Calculated properties

We ran PBEsol on a (100)-oriented surface of ordered ZnSe0.2Te0.8 (space group I-4m2, No. 119) (thickness t = 4.2 Å) and found that its calculated direct band gap is 1.939 eV.

We ran mTASK on the (010) surface of CuAlSeTe (space group Cc) (4.1 Å film) and found that its calculated direct band gap is 3.394 eV.

We ran HSE06 on a (11-20)-oriented surface of BiZnFr (space group P-6m2, No. 187) (thickness t = 9.4 Å) and found that its calculated direct band gap is 1.146 eV.

We ran HISS on MgY2HfO6 (space group P21/c) and found that its calculated direct band gap is 7.672 eV and its hole effective mass mh* harmonically averaged over directions is 1.168 m₀.

When the (010) surface of Sr2HfTe4 (space group Pbam) (13.1 Å film) is calculated with HSE06, the calculated direct band gap is 1.446 eV.

As measured, SrS (Fm-3m) has a smallest direct gap of 4.83 eV (NaCl type, single crystal, 2 K, direct gap at X point). We ran HSE06 on rock-salt strontium sulfide (space group Fm-3m, No. 225) and found that its calculated direct band gap is 3.992 eV.

When a (010)-oriented surface of CuPS (space group Pnma, No. 62) (thickness t = 3.5 Å) is calculated with PBEsol, the calculated direct band gap is 1.280 eV.

We ran r2SCAN+rVV10 on a (11-20)-oriented surface of Zn4KP3 (space group R-3m, No. 166) (thickness t = 4.0 Å) and found that its calculated direct band gap is 2.086 eV.

We ran HSE06 on CuBSe2 (space group Pna21) and found that its calculated direct band gap is 2.992 eV.

When a freestanding sheet of SnZrS4 (space group Pmn2_1, No. 31) (2L) is calculated with r2SCAN+rVV10, the calculated direct band gap is 1.180 eV.

We ran HSE06 on a (110)-oriented surface of Ca2CdAsBi (space group Cmc2_1, No. 36) (thickness t = 8.6 Å) and found that its calculated direct band gap is 0.787 eV.

When CdAg2SiSSe3 (space group Cm, No. 8) is calculated with PBEsol, the calculated direct band gap is 0.496 eV.

When a (110)-oriented surface of ordered SnSe0.25Te0.75 (space group P2/c, No. 13) (thickness t = 11.1 Å) is calculated with HSE06, the calculated direct band gap is 0.742 eV.

We ran HSE06 on a (001)-oriented surface of CdPb2Te3 (space group Immm, No. 71) (thickness t = 13.2 Å) and found that its calculated direct band gap is 1.119 eV.

We ran rMS-RPBEl on a (110)-oriented surface of PbRhZrLi (space group F-43m, No. 216) (thickness t = 9.2 Å) (remark: doubtful: the gap is so narrow that the bands may be crossed or inverted) and found that its calculated direct band gap is 0.042 eV.

When Ti2ZrSiO8 (space group Cmmm, No. 65) is calculated with HISS, the calculated direct band gap is 4.295 eV.

We ran r2SCAN+D3(BJ) on a freestanding sheet of aluminum chloride (AlCl3) (space group R-3, No. 148) (3L) and found that its calculated direct band gap is 6.212 eV.

Experimentally, bulk NaAsS2 (P21/c) has a band gap of 2.23 eV. When a (001)-oriented surface of NaAsS2 (space group C2/c, No. 15) (thickness t = 5.5 Å) is calculated with HSE12, the calculated direct band gap is 2.302 eV.

We ran HSE06 on Ca2HgSn (space group Fm-3m) and found that its calculated direct band gap is 0.250 eV.

We ran LDA on a (010)-oriented surface of ordered GaP0.75Sb0.25 (space group Cm, No. 8) (thickness t = 7.9 Å) and found that its calculated direct band gap is 1.380 eV.

We ran GW (G0W0 from r2SCAN) on a (001)-oriented surface of CaBa2S3 (space group Immm, No. 71) (thickness t = 13.0 Å) and found that its calculated direct band gap is 3.915 eV.

When a freestanding sheet of diphosphorus trisulfide (P2S3) (space group Pmn2_1, No. 31) (3L) is calculated with HSE12s, the calculated direct band gap is 3.456 eV.

When a (100)-oriented surface of Zr2N2O (space group I4/mmm, No. 139) (thickness t = 12.0 Å) is calculated with r2SCAN, the calculated direct band gap is 2.749 eV.

When a freestanding sheet of MoCu2Se4 (space group P-42m, No. 111) (1L) is calculated with LAK, the calculated direct band gap is 1.499 eV.

We ran HSE06 on K2Pd3Te4 (space group Fmmm) and found that its calculated direct band gap is 1.151 eV.

We ran PBEsol on the (010) surface of Na2AgCl3 (space group Immm) (11.1 Å film) and found that its calculated direct band gap is 2.700 eV.

When a (100)-oriented surface of CaKRbH4 (space group I4mm, No. 107) (thickness t = 8.8 Å) is calculated with HSE06, the calculated direct band gap is 4.110 eV.

Experiment gives Ge0.8Si0.2 (hexagonal (lonsdaleite, 2H) random alloy, P63/mmc) a band gap of 0.57 eV (nanostructure, 4 K, photoluminescence). We ran HSE06 on a (001)-oriented surface of ordered Ge0.8Si0.2 (space group I4_1/amd, No. 141) (14.0 Å slab, dangling bonds saturated with H) and found that its calculated direct band gap is 1.487 eV and its surface energy γ relative to the bulk crystal and gas-phase H2 is 0.599 J/m².

When the (100) surface of In5Cl3I2 (space group C2/m) (6.3 Å film) is calculated with HSE03, the calculated direct band gap is 2.391 eV.

We ran r2SCAN on Ga2STe2 (space group Imm2, No. 44) and found that its calculated direct band gap is 1.935 eV.

When HfSe3 (space group P21/m) is calculated with HSE06+D3, the calculated direct band gap is 1.375 eV.

We ran LDA on CdGe2O5 (space group P-1, No. 2) and found that its calculated direct band gap is 1.791 eV.